W₃In (space group Pm3̄n)
functional: HSE12s
V/N: 16.5 Å³ per atom

ferruccite (NaBF₄), pressure: 1.5 GPa
functional: HSE06+BSE
electron–hole binding energy of the lowest direct excitonic state: 2.312 eV
optical gap (lowest bright exciton): 8.696 eV
RI at 589 nm (incl. excitons): 1.364
observed: NaBF4 (orthorhombic, Cmcm) at ambient pressure: refractive index = 1.3012 (at 589 nm, middle principal value)

NiSnO₃ (space group R3c)
functional: DFT (r2SCAN)
remark: not the ground state
softest optical mode frequency at q = 0 (negative if unstable): 165.4 cm^-1

FrKI₂ (space group R3̄m), ε_biax = +3% in the (0001) plane, all other strains zero
functional: vdW-DF-cx
theoretical energy band gap: 3.63 eV

CdCrF6 (space group R-3), on the lattice of ZnCrF6
functional: hybrid DFT (HSE06)
theoretical energy band gap: 3.16 eV

CrAu₅ (space group P2/m)
functional: MACE-MPA-0 (machine-learned potential)
remark: not the ground state
incompressibility: 132 GPa

ZrPdNiGa (space group F-43m)
functional: DFT-PBEsol
formation enthalpy: -0.63 eV per atom

PbGaAlSe₄ (space group P4/nbm)
functional: PET-MAD-S 1.6 (machine-learned potential)
formation enthalpy: -0.82 eV per atom

Ti₂PtS₃Se₃ (space group P3m1)
functional: rVV10
C33: 37.36 GPa
C44: 12.89 GPa
ν (Hill average): 0.260

RbAgAlF₆ (space group C2)
functional: DFT (r2SCAN)
cell length a: 5.635 Å
lattice parameter b: 9.283 Å
unit-cell parameter c: 5.863 Å
density: 3.622 g/cm^3
average distance from each atom to its closest neighbor: 1.953 Å
conventional unit cell angle β: 91.46 degrees

kesterite Cu₂ZnSnS₄, ε_biax = +3.6% in the (001) plane, all other strains zero
functional: hybrid DFT (HSE06)
theoretical energy band gap: 1.26 eV

L12 CrPt₃
functional: hybrid DFT (HSE06)
V/N: 14.8 Å³ per atom
observed: volume = 14.52 Å³/atom (diffraction)

RbMg4Sb3 (space group P4/mmm)
functional: PET-OMat-S (machine-learned potential)
softest optical mode frequency at q = 0 (negative if unstable): 32.81 cm^-1
lattice thermal conductivity at 300 K, averaged over x, y and z: 1.024 W/mK
in-plane (⊥ c) lattice thermal conductivity at 300 K: 1.383 W/mK
lattice thermal conductivity parallel to c (300 K): 0.304 W/mK
lattice thermal conductivity (κxx + κyy + κzz)/3 at 300 K with one isotope per element: 1.057 W/mK

BaSe₂S (space group P4̄2₁m), -3% axial strain in the [100] direction
functional: rSCAN
energy relative to the unstrained structure: 2.592 meV/atom
σ (uniaxial, tension positive): -0.995 GPa

TiMoC (space group Pmn21)
functional: BEEF-vdW
formation enthalpy: -0.50 eV per atom

InGa₄Sb₃Te₃ (space group Pmm2)
functional: PET-OMat-S (machine-learned potential)
incompressibility: 27 GPa

La₂Ni₃Ge (space group P6̄m2)
functional: DFT-PBEsol
electrical resistivity at 300 K: 38.4 uOhm cm

PdNiSn₄ (space group R3̄m), lattice fixed to that of CoNiSn₄
functional: hybrid DFT (HSE06)
remark: without LO-TO splitting
highest-frequency Γ mode without LO–TO splitting: 207 cm^-1

Ru2PdPtO8 (space group Immm)
functional: r²SCAN+rVV10
theoretical energy band gap: 0.00 eV

CrHfWN₃ (space group P3m1)
functional: hybrid DFT (HSE06)
theoretical energy band gap: 0.00 eV

Cs₃K₂AuSb₂ (space group R3̄m)
functional: PET-MAD-S 1.6+D3(BJ) (machine-learned potential)
C44: 5.08 GPa
ν (Hill average): 0.288
polycrystalline longitudinal sound velocity: 2.439 km s⁻¹
isotropic aggregate VS: 1.330 km s⁻¹
Debye temperature derived from elastic moduli: 129.5 K

CaRuCoSi₂ (space group I4̄m2)
functional: MACE-MPA-0 (machine-learned potential)
softest optical mode frequency at q = 0 (negative if unstable): 157.0 cm^-1

BeZnIBr₃ (space group P1)
functional: TASK
remark: doubtful
directionally averaged hole effective mass (harmonic mean): 2.793 m_e

ZrAu₂Al (space group Fm3̄m)
functional: hybrid DFT (HSE06)
theoretical energy band gap: 0.00 eV